Computed values

Compound & Space group & System & experiment & Functional & Mean atomic volume [Å³/atom] \\
\hline
Pt2MnGa & Fm-3m & - & - & RPBE & 15.4 \\
15R-SiC & - & biaxial ε$_{∥}$ = +2.4%, (0001) plane & unstrained SiC (P3m1): volume = 10.34 Å³/atom (diffraction) & GFN1-xTB (tight binding) & 11.7 \\
Ge$_{3}$Si$_{5}$ & Cm & at a pressure of 8 GPa & - & DFT (r2SCAN) & 19.5 \\
Hf$_{3}$SnTe$_{8}$ & P-3m1 & - & - & PBE+D3(BJ) & 29.3 \\
Co2Ni3Si10 & Immm & -1.5% uniaxial strain along [100] & - & DFT (PBEsol) & 12.6 \\
EuGe2-type CaSi$_{2}$ & - & - & volume = 22.25 Å³/atom (diffraction) & DFT (PBEsol) & 20.9 \\
Ti$_{8}$Al$_{4}$CN$_{3}$ & P2/m & biaxial ε$_{∥}$ = +3%, (001) plane & - & DFT (PBE) & 14.0 \\
Ta$_{2}$Nb$_{2}$VMoN$_{6}$ & P-6 & +1% strain applied along the [0001] axis & - & PET-OMAD-S (machine-learned potential) & 10.8 \\